Simulation summary

With r²SCAN, we obtain for B20 AuBe(001) (film thickness 9.3 Å) a surface energy of 1.16 J/m².
Calculations on a titanium-for-manganese substitution (Ti$_{Mn}$) in MnGaGe (#129) (12.5% Ti-doped) with PBE yield a density of states within about 0.4 eV of the Fermi level of 0.462 states/eV per atom, a spin polarisation near the Fermi level of 6.80 %, a net spin moment of the cell of 15.04 μB and a largest spin moment on one atom of 2.276 μB.
With PBEsol, we obtain for CuAl2O4 (Fd-3m) (remark: doubtful) a density of states within about 0.4 eV of the Fermi level of 0.449 states/eV per atom and a spin polarisation near the Fermi level of -76.06 %.
With PET-MAD-S 1.6 (machine-learned potential), we obtain for PdAuPb$_8$ (#21) a volume of 28.8 Å³ per atom.
With PBE, we obtain for Sc2AlN3 (C2/m) (remark: without LO-TO splitting) a highest zone-center phonon of 652 cm⁻¹.
With PBEsol, we obtain for the (110) surface of ZnTe (F-43m) (17.5 Å film) an electron affinity of 3.64 eV. When ZnTe (F-43m) is measured, the electron affinity is 3.53 eV.
With PET-OMAD-S (machine-learned potential), we obtain for ordered Ta$_{0.5}$Nb$_{0.5}$C(100) (#12) (film thickness 15.9 Å) a surface energy of 3.33 J/m².
Calculations on a thin film exposing the (0001) face of CoCu$_2$ (parent-cubic {111} orientation, thickness of about 13 Å, with replacement of the outermost copper by silver) with PBE yield a mean distance to the nearest neighbour of 2.520 Å, a height between the outermost atoms of 11.16 Å and a distance from a replaced site to the nearest atom of the rest of the film of 2.828 Å.
With PBE, we obtain for TaNbCN(11$\bar{2}$0) (#156) (film thickness 9.0 Å) a mean distance to the nearest neighbour of 2.146 Å, a distance between the film's outermost nuclei of 7.328 Å and a shortest distance between two atoms of 2.016 Å.
With LDA, we obtain for a two-dimensional structure of lead bromide (PbBr$_2$) (#166) (thickness of 5 layers) an ionization energy of 7.07 eV.
Calculations on a sheet of PtNiS2 (R3m) (1 layer) with rev-vdW-DF2 yield a density of states within about 0.2 eV of the Fermi level of 0.609 states/eV per atom.
With MACE-MPA-0 (machine-learned potential), we obtain for a lead-for-aluminum substitution (Pb$_{Al}$) in ordered Ga$_{1.5}$Al$_{0.5}$O$_3$ (#146) (substitution level 1/4) a substitution energy of 6.98 eV.
Calculations on Si substituting for P in zinc-blende BP (F-43m) (1 in 27) with LAK (remark: doubtful: the moment doesn't fit the electron count, so bands are partly filled on this k-mesh) yield a net spin moment of the cell of 0.778 μB and a largest spin moment on one atom of 0.037 μB.
Calculations on Zr$_2$S$_2$SeTe (#6) with PBE+D3(BJ) yield a lattice constant a of 6.111 Å, a lattice constant b of 3.713 Å, a lattice constant c of 6.450 Å, a density of 5.141 g/cm³, a mean distance to the nearest neighbour of 2.628 Å and a β of the conventional cell of 90.12 °.
With PBE, we obtain for the (11-20) surface of Al4PAsSb2 (R3m) (6.3 Å film) an ionization energy of 5.07 eV.
Calculations on a two-dimensional structure of B$_3$PN$_2$ with PBEsol yield an electron affinity of 2.71 eV.